{"formula": "Zr₃Ta₃Sn₄", "sg": "No. 38", "xc": "PET-OMat-S (machine-learned potential)", "remark": "without LO-TO splitting", "top optical phonon [cm⁻¹]": 235}
{"formula": "KSn₃P₃", "sg": "No. 62", "case": "uniaxial [010] strain of -3.6%", "xc": "HSE06@PBE", "calculated band gap [eV]": 1.8}
{"formula": "BN", "sg": "No. 42", "xc": "rev-vdW-DF2", "remark": "without LO-TO splitting", "top optical phonon [cm⁻¹]": 1342, "lab value": "BN (hexagonal, AA' stacking, P63/mmc): highest zone-centre phonon 1366 cm⁻¹ (Raman spectroscopy)"}
{"formula": "CdCuF4", "sg": "P4/mmm", "xc": "MACE-MPA-0 (machine-learned potential)", "remark": "not the ground state", "highest zone-centre vibration of the computed cell [cm⁻¹]": 401.2}
{"formula": "LiPbAlP₂", "sg": "No. 47", "case": "with the lattice vectors of LiPbAlAs₂", "xc": "PBE", "density of states within about 0.2 eV of the Fermi level [states/eV per atom]": 0.528}
{"formula": "Sn2PtSSe5", "case": "sheet, +1.5% biaxial strain in its plane", "xc": "LDA", "remark": "doubtful", "electron affinity [eV]": 5.0}
{"formula": "orthorhombic LaTaO₄", "case": "+0.5% biaxial strain parallel to (001)", "xc": "LDA", "longest distance from La to its first shell of neighbours [Å]": 2.893}
{"formula": "TaV₂N₃", "sg": "No. 187", "xc": "MACE-MPA-0 (machine-learned potential)", "elastic constant C44 [GPa]": 59.56, "Poisson's ratio (Hill average)": 0.328, "longitudinal speed of sound in a polycrystal [km/s]": 6.392, "transverse speed of sound in a polycrystal [km/s]": 3.232, "elastic Debye temperature [K]": 508.8}